Calculated properties

When the Sr_K defect in KNaH2 in P4/mmm, #123 (10% Sr doping) is calculated with DFT (r2SCAN), the calculated largest energy gap near the Fermi level is 2.843 eV and the calculated energy gap between occupied and unoccupied states is 0.000 eV. When the (110) surface of zinc-blende CuCl in F-43m (11.2 Å film) is calculated with hybrid DFT (HSE06), the calculated VBM–CBM gap is 3.1 eV. Experimentally, bulk CuCl (sphalerite, F-43m) has a band gap of 3.4 eV (4.2 K, direct). We ran EAM (force field) on Ti2Mo5 in C2/m, #12 and found that its cell volume per atom is 16 Å³ per atom. When AlTaO4 in P2/c, #13 is calculated with DFT (PBEsol), the lattice parameter a is 4.528 Å, the lattice parameter b is 5.453 Å and the length of lattice vector c is 4.883 Å. We ran DFT-LDA on chalcopyrite MgSiP2 in I-42d and found that its cell volume per atom is 20 Å³ per atom. Experimentally, it has a volume of 20.65 Å³/atom (diffraction). We ran PBE+D3(BJ) on HfZrSe2Te2 in Pm, #6 and found that its average spacing between neighboring layers is 6.362 Å. When Ti2IrNiSi2 in P2_1/m, #11 is calculated with revPBE (remark: doubtful: it includes the strain energy of another functional's geometry), the formation energy from the elements is -0.9 eV/atom. When the (10-10) facet of Zr2NbN3 in P-3m1, #164 (5.5 Å thick layer) is calculated with optB88-vdW (remark: doubtful: it includes the strain energy of another functional's geometry), the specific surface energy is 2.7 J m-2. We ran vdW-DF-cx on HfVO4 in P2_1, #4 and found that its net magnetization is 0.2 μB per atom. We ran DFT (PBEsol) on Sr2N in R-3m and found that its mean density of states in a window of roughly ±0.2 eV centred on E_F is 0.330 states/eV per atom and its Fermi-surface average of v_F is 4.591 10⁵ m/s. We ran PET-OMat-S (machine-learned potential) on the V_Ge^0 defect (site 1 of 2) in GeSi2C2Sn in P3m1, #156 (relative to the pure elements, supercell of 48 atoms) and found that its ΔE_f is -0.1 eV. When W4Mo in Fmmm, #69 is calculated with DFT (PBE), the mean density of states in a window of roughly ±0.2 eV centred on E_F is 0.477 states/eV per atom.